Calculated properties

Compound, Symmetry, System, Method, Volume [Å³/atom], experiment
sanmartinite (WZnO4), -, +1% uniaxial strain along [001], PBEsol, 11.0, unstrained WZnO4 (P2/c): volume = 11.03 Å³/atom (diffraction)
NiAs-type SnIr, P63/mmc, -, r²SCAN+rVV10, 19.2, volume = 19.05 Å³/atom (diffraction)